Calculations on a Se_Te center in HfSiTe (hafnium silicon telluride) (P4/nmm, #129) (1/8 substitution) with r2SCAN+D3(BJ) yield an a-axis length of 3.622 angstrom, a length of lattice vector c of 9.843 angstrom, an average bond length at the dopant site (4 nearest neighbors) of 2.749 angstrom and a relative change in volume per atom of -1.480 %.
Calculations on a Hf_Ca center in C15 CaNi₂ (1/8 substitution) with DFT (PBEsol) yield a substitution energy E_sub of -0.77 eV.
With DFT (PBEsol), we obtain for a S_As center (next to 4 Ga) in InGa₂As₃ (Cm, #8) (biaxially strained by +0.8% in the (10-10) plane ({211} in cubic notation), substituted fraction 1/12) an a-axis length of 7.100 angstrom, a lattice parameter b of 4.137 angstrom, a length of lattice vector c of 10.17 angstrom, an average bond length at the dopant site (4 nearest neighbors) of 2.518 angstrom and a relative change in volume per atom of 0.521 %.
With r2SCANh, we obtain for a neutral Te_S center (next to 3 Mo) in MoWS₂Te₂ (P3m1, #156) (24 atoms per supercell) a computed maximum gap around the Fermi energy of 0.919 eV and a computed gap between the highest occupied and lowest unoccupied levels of 0.919 eV.
With DFT (PBE), we obtain for the (11-20) PdFe surface (R-3m, #166) (t_film = 6.8 Å) an E_surf of 1.68 J m-2.
Calculations on the (100) rutile-type palladium(II) fluoride surface (t_film = 12.0 Å) with DFT (PBEsol) yield an E_surf of 0.46 J m-2.
Calculations on FeCoB (Ima2, #46) with DFT (PBEsol) yield an a-axis length of 4.149 angstrom, a lattice parameter b of 4.975 angstrom and a length of lattice vector c of 4.968 angstrom.
With DFT-LDA, we obtain for a free-standing 2D crystal of PtPdSe₂S₂ (Pc, #7) (layer count 2) (remark: doubtful) a hole conductivity effective mass (directional harmonic mean) of 1.877 m0.
Calculations on a neutral Va_Ti center in TiPt₂Se₆ (P-3m1, #164) (36-atom supercell, referenced to the pure elements) with optB88-vdW (remark: doubtful: it includes the strain energy of another functional's geometry) yield a formation energy E_f of 4.49 eV.
Calculations on the (100) surface of TiTaCo2Si2 (Pmn21) (5.5 Å film) with DFT (PBE) yield a density of states within about 0.2 eV of the Fermi energy of 0.889 states/eV per atom.
Calculations on a free-standing 2D crystal of portlandite CaH₂O₂ (1L) with PBE+D3(BJ) yield a computed lowest direct bandgap of 3.705 eV.
With revTPSS, we obtain for a sheet of As2S3 a conduction band minimum below the vacuum level of 3.67 eV.
With DFT-LDA, we obtain for a B_C center (site 2 of 2) in 4H-silicon carbide (P6₃mc, #186) ((0001)-oriented, in-plane biaxial strain of -1%, 1 of 16 sites doped) (remark: doubtful: it includes the strain energy of another functional's geometry) a substitution energy E_sub of 2.14 eV.
Calculations on Ca₂TiNbO₆ (P4/mmm, #123) with DFT (PBE) yield a density of 4.240 g cm⁻³, an avg. NN distance rNN of 2.111 angstrom, an a-axis length of 3.958 angstrom, a length of lattice vector c of 7.924 angstrom and a mean separation ⟨d⟩ between calcium and its 12 closest neighbors of 2.804 angstrom.
In experiments on Al (Fm-3m), the plasma energy is 14.98 eV and the product of resistivity and mean free path is 7.6 10⁻¹⁶ Ω m² (single crystal, by Fuchs' model, residual resistivity against thickness). Calculations on fcc aluminum with LAK yield a density of states within about 0.4 eV of the Fermi energy of 0.386 states/eV per atom, a Drude plasma energy ħω_p averaged over directions of 12.33 eV and a (ρλ)_avg over directions of 5.382 10⁻¹⁶ Ω m².
Calculations on RuNiGeSi (P2₁/m, #11) with DFT (PBE) yield a ΔHf of -0.40 eV per atom.
With MACE-MPA-0 (machine-learned potential), we obtain for Al₆AsPN₄ (Cm, #8) a GH of 59.05 GPa, a VRH Young's modulus of 155.7 GPa, a highest Γ-point phonon frequency of the simulation cell of 625.6 cm⁻¹, a ΔE_mix vs. Cmc21 Al₃PN₂ and Cmc21 Al₃AsN₂ of 5.414 meV per atom, a Poisson's ratio (Voigt–Reuss–Hill average) of 0.318 and a longitudinal sound velocity vl (polycrystalline) of 8.187 km/s.
With HSE06@PBE, we obtain for a neutral Cᵢ center in magnesite (magnesium carbonate) (30 atoms per supercell) a computed gap between the highest occupied and lowest unoccupied levels of 3.777 eV.
With rSCAN, we obtain for In₄NSb₃ (Amm2, #38) a density of states within about 0.4 eV of the Fermi energy of 0.272 states/eV per atom.
Calculations on a Gd_Ga center in corundum-type gallia (1/16 substitution) with DFT (PBEsol) yield an a-axis length of 5.069 angstrom, a length of lattice vector c of 13.52 angstrom, an average bond length at the dopant site (6 nearest neighbors) of 2.252 angstrom and a relative change in volume per atom of 3.012 %.
With DFT (PBE), we obtain for the (10-11) surface plane of GeSb₂Te₄ (GST124) (R-3m, #166) (t_film = 11.0 Å) a density of states within about 0.2 eV of the Fermi energy of 0.496 states/eV per atom.
With DFT (PBE), we obtain for a neutral C_N center in Hf₂Ti₂C₃N (R3m, #160) (32 atoms per supercell) a density of states within about 0.4 eV of the Fermi energy of 0.176 states/eV per atom.
Calculations on MgCdZn₄O₆ (Cm, #8) with HSE06@PBE yield a computed E_gap of 2.29 eV.
Calculations on a neutral Ge_S center in a sheet of GeS₂ (germanium(IV) sulfide) (36 atoms per supercell) with DFT (PBE) (remark: doubtful) yield a conduction band minimum below the vacuum level of 4.39 eV.
With MACE-MPA-0 (machine-learned potential), we obtain for the (110) surface of ScVGe4 (F222) (8.8 Å film) an E_surf of 1.14 J m-2.
Calculations on a neutral Va_C center (next to 3 Nb and 1 Si) in NbSiC₂ (P6₃mc, #186) (32-atom supercell, referenced to the pure elements) with PET-OMAD-S (machine-learned potential) yield a formation energy E_f of 0.82 eV.
Calculations on the (110) surface plane of SrH₂ (strontium hydride) (Fm-3m, #225) (t_film = 10.4 Å) with HSE06@PBE yield a computed E_gap of 2.41 eV.
Calculations on a neutral Cs vacancy in CsAgF3 (I4/mcm) (30-atom cell) with r2SCAN+SOC yield a density of states within about 0.4 eV of the Fermi energy of 0.223 states/eV per atom.
With DFT (PBEsol), we obtain for the (010) In₂AlAs₂Sb surface (Imm2, #44) (t_film = 8.6 Å) an IP of 4.70 eV.
With HSE06 hybrid DFT, we obtain for a free-standing 2D crystal of ScBi₃Sb₄Se₄Te₈ a computed E_gap of 1.23 eV.
In experiments on WSi2 (I4/mmm), the work function is 4.62 eV. With PW91, we obtain for the (001) surface of tetragonal WSi2 (I4/mmm) (7.8 Å film) an E_vac − EF of 4.54 eV.
Calculations on MgGeSn₂O₆ (R3, #146) with HSE06 hybrid DFT yield a computed E_gap of 2.96 eV.